Simulation summary

Within PET-OMat-S (machine-learned potential), the (11$\bar{2}$0) surface plane of AuCu$_{2}$ (P$\bar{3}$m1) (5.4 Å slab) is found to have a surface energy of 1.2 J/m2.
Within LDA, a tin dopant on an antimony site (next to 3 Ga and 1 In) in CuPt-ordered InGaSb$_{2}$ (R3m) (sublattice concentration 1/14) is found to have a lattice constant a of 4.405 Å, a lattice constant c of 21.86 Å, a mean distance from the doped site to its 4 nearest neighbours of 2.653 Å and a change in volume per atom of -0.423 %.
The (110) surface of CdO (F-43m) (10.9 Å film) was studied in PBE+D3, where its electron affinity equals 5.2 eV.
A barium dopant on a cesium site in CsLiSO$_{4}$ (P6$_{3}$) (sublattice concentration 1/4) was studied in PBE+D3 (remark: doubtful: it includes the strain energy of another functional's geometry), where its substitution energy equals 1.5 eV.
Within HSE06@PBE, the (11$\bar{2}$0) surface plane of HgZnS$_{2}$ (P3m1) (3.9 Å slab) is found to have an electron affinity of 3.6 eV.
Within r2SCAN, a neutral vacancy on the sulfur sublattice in MnS (Cmc2$_{1}$) (periodic cell with 32 atoms) is found to have a net spin moment of the cell of 0.000 μB and a largest spin moment on one atom of 4.207 μB.
Y$_{4}$ScInN$_{6}$ (Cm) was studied in PBE, where its mean distance from Sc to its 6 nearest neighbours equals 2.344 Å and its mean distance from Y to its 6 nearest neighbours equals 2.417 Å.
GeBi$_{2}$Te$_{4}$ (R3m) was studied in PBEsol, where its calculated smallest direct gap equals 0.370 eV. In the lab, GeBi2Te4 (trigonal, R-3m) shows a band gap of 0.19 eV.
Within r2SCAN, a tin dopant on an antimony site in famatinite (Cu$_{3}$SbS$_{4}$) (sublattice concentration 1/4) is found to have a density of states within about 0.4 eV of the Fermi level of 0.308 states/eV per atom.
A nanosheet of Mo$_{2}$SeS$_{3}$ was studied in GLLB-SC, where its hole mass (harmonic mean over directions) equals 0.571 m_e.
Within PBEsol, Cr$_{4}$Fe$_{3}$RuN$_{2}$ (I4/mmm) (remark: doubtful) is found to have a volume of 10 Å³/atom.
A nanosheet of Ta$_{2}$PdS$_{6}$ (C2/m) (1-layer slab) was studied in rSCAN, where its calculated band gap equals 0.0 eV. When Ta2PdS6 (C2/m) is measured, the band gap is 0.82 eV (nanostructure, 3 layers).
Within PBE, the (0 1 0) surface plane of TaVO$_{5}$ (P2$_{1}$/m) (3.7 Å slab) is found to have a mean distance to the nearest neighbour of 1.757 Å, a distance between the film's outermost nuclei of 2.194 Å and a shortest distance between two atoms of 1.619 Å.
H substituting for O (next to 2 Ru) in Sr2TiRuO6 (P4/mmm) (1 in 24) was studied in r2SCAN, where its substitution energy equals 3.2 eV.
Within PET-MAD-S 1.6 (machine-learned potential), Li$_{2}$Pd$_{2}$PtSN$_{8}$ (C2/m) is found to have a volume of 11 Å³/atom.
Al$_{3}$As$_{2}$P (Cmc2$_{1}$) was studied in RPBE, where its hole mass (harmonic mean over directions) equals 0.346 m_e.
Ge3SiO8 (C2) was studied in HSE06@PBE, where its calculated widest gap near the Fermi level equals 5.819 eV and its calculated gap between filled and empty levels equals 5.819 eV.
A nitrogen dopant on an oxygen site in ceria (CeO$_{2}$) (Fm$\bar{3}$m) (sublattice concentration 1/16) was studied in PBE, where its substitution energy equals 5.4 eV.
wurtzite CdS (P6$_{3}$mc) was studied in SevenNet-l3i5 (machine-learned potential), where its volume equals 26 Å³/atom. In experiments on it, the volume is 25.12 Å³/atom (diffraction).
Within vdW-DF-C09, a neutral vacancy on the silicon sublattice (next to 6 Ir and 3 Ti) in Ti$_{3}$Ir$_{3}$GeSi$_{2}$ (P3) (periodic cell with 27 atoms) is found to have a density of states within about 0.4 eV of the Fermi level of 0.573 states/eV per atom.
Within PBE+D3(BJ), the (0 1 0) surface plane of marcasite-type CuSe$_{2}$ (15.3 Å slab) is found to have a density of states within about 0.2 eV of the Fermi level of 0.528 states/eV per atom.
A niobium dopant on a titanium site (site 2 of 2) in HfZrTi$_{2}$O$_{8}$ (P2) (sublattice concentration 1/4) was studied in r2SCAN, where its net spin moment of the cell equals 1 μB and its largest spin moment on one atom equals 0.420 μB.
Within PBEsol, the (11$\bar{2}$0) surface plane of In$_{3}$AlP$_{4}$ (P3m1) (10.2 Å slab) is found to have a surface energy of 0.6 J/m2.
A nanosheet of WSSe (P$\bar{3}$m1) (4L) was studied in LDA, where its electron affinity equals 5.2 eV.